formula; symmetry; case; functional; result; experiment
ScCuS2; P3m1; -; PBE0; calculated smallest direct gap 3.208 eV; smallest direct gap = 2.3 eV (optical absorption)
SrGaSnH; P3m1; uniaxial strain ε = +4.5% along [0001]; GGA-PBEsol; "Hill shear modulus 30.09 GPa; Hill Young's modulus E_H 72.04 GPa; C11 110.7 GPa; C12 30.02 GPa; C13 15.36 GPa"; -
hexagonal Na3Sb; P6_3/mmc; under biaxial strain of +2% in the (0001) plane; PET-OMat-S (machine-learned potential); "strain energy E_s 3.627 meV per atom; mean in-plane stress σ_∥ (positive = tensile) 0.920 GPa"; -
Rh2CuAl; Pmm2; -; GGA-PBEsol; formation enthalpy -0.4 eV atom⁻¹; -
ZB InP; -; -; GGA-PBE; CBM effective mass 0.04 mₑ; electron mass = 0.077 m_e (at Γ)
antifluorite Li2Te; Fm-3m; -; LDA (VWN); hole effective mass m_h* harmonically averaged over directions 0.451 mₑ; -
CaCuS2; P4/mmm; -; GGA-PBEsol; cell volume per atom 19 Å3/atom; -
ferroelectric LiNbO3; R3c; -; GGA-PBE; calculated energy gap 3.5 eV; optical gap = 3.91 eV (UV absorption edge at an absorption coefficient of 20 cm-1)
ordered Ga0.25Al0.75As; P-43m; in the unit cell of InAl3As4; GGA-PBEsol; hole effective mass m_h* harmonically averaged over directions 0.165 mₑ; -
CsCl-type RuSi; Pm-3m; -; GGA-PBE; cell volume per atom 13 Å3/atom; -
C15 TaV2; -; -; DFT-LDA; density of electronic states g(E) within roughly 0.2 eV on either side of the Fermi level 1.248 states/eV per atom; -
CuAu-ordered InGaSb2; P-4m2; -; PET-OMAD-S (machine-learned potential); "Hill shear modulus 22.72 GPa; Hill Young's modulus E_H 57.87 GPa; C11 78.05 GPa; C12 15.51 GPa; C13 33.04 GPa; C33 64.51 GPa"; -